- PtO2 [R-3m]: r2SCAN + spin-orbit coupling band gap Eg including spin-orbit coupling (r2SCAN) 1.84 eV [experiment: PtO2 (P-3m1): band gap = 1.3 eV (film, optical)]
- Rb3BaZn2F9 [P-3m1]: r2SCAN + spin-orbit coupling band gap Eg including spin-orbit coupling (r2SCAN) 5.14 eV
- Cs2SrZnCl6 [Fm-3m]: r2SCAN + spin-orbit coupling band gap Eg including spin-orbit coupling (r2SCAN) 5.05 eV
- AlAsS4 [P222]: r2SCAN + spin-orbit coupling band gap Eg including spin-orbit coupling (r2SCAN) 2.14 eV